Calculated properties

Q: What does DFT (r2SCAN) give for Bi2O6S (space group C2/c)?
A: The average volume per atom is 13.1 A^3/atom.

Q: What does DFT (r2SCAN) give for Fe2Zn (space group P-3m1)?
A: The average volume per atom is 12.1 A^3/atom.

Task: estimate the DFT (r2SCAN) result for O4SnTi (space group P-421m).
Answer: average volume per atom 11.2 A^3/atom

Task: estimate the DFT (r2SCAN) result for BiPt2Sb (space group P-6m2).
Answer: average volume per atom 22.0 A^3/atom

Task: estimate the DFT (r2SCAN) result for Ca3Mn2O7 (space group Cmc21).
Answer: average volume per atom 11.0 A^3/atom
Experimentally, Ca3Mn2O7 (Cmc21) has a volume of 11.10 Å³/atom (298 K, diffraction).

Task: estimate the DFT (r2SCAN) result for ThGe (space group Pnma).
Answer: average volume per atom 25.9 A^3/atom
In the lab, ThGe (Fm-3m) shows a volume of 27.63 Å³/atom (diffraction).

Task: estimate the DFT (r2SCAN) result for La2ZnTiO6 (space group P21/c).
Answer: average volume per atom 12.4 A^3/atom
Measurements on it find a volume of 12.33 Å³/atom (diffraction).

Task: estimate the DFT (r2SCAN) result for Cu3La3Ni2 (space group Cmcm).
Answer: average volume per atom 21.2 A^3/atom

Q: What does r2SCANh give for Al3C3Lu (space group P63/mmc)?
A: The average volume per atom is 12.1 A^3/atom.

Task: estimate the r2SCAN+D4 result for Sb4Se3 (space group R-3m).
Answer: average volume per atom 28.7 A^3/atom

Q: What does DFT (r2SCAN) give for V3Ga (space group Fm-3m) (no spin)?
A: The average volume per atom is 13.4 A^3/atom.

Q: What does DFT (r2SCAN) give for AgCuHgS4Sn (space group I-4)?
A: The average volume per atom is 22.9 A^3/atom.

Q: What does r2SCAN+rVV10 give for Ag8In7PdSe8Te8 (space group C2)?
A: The average volume per atom is 29.6 A^3/atom.

Task: estimate the DFT (r2SCAN) result for Sc6GeTe5 (space group P-62m).
Answer: average volume per atom 25.1 A^3/atom

Task: estimate the r2SCANh result for Ni2GeO4 (nickel orthogermanate) (space group Fd-3m).
Answer: average volume per atom 9.9 A^3/atom

Q: What does r2SCAN+D4 give for Bi4CdSe7 (space group P-3m1) (spin-unpolarized)?
A: The average volume per atom is 28.2 A^3/atom.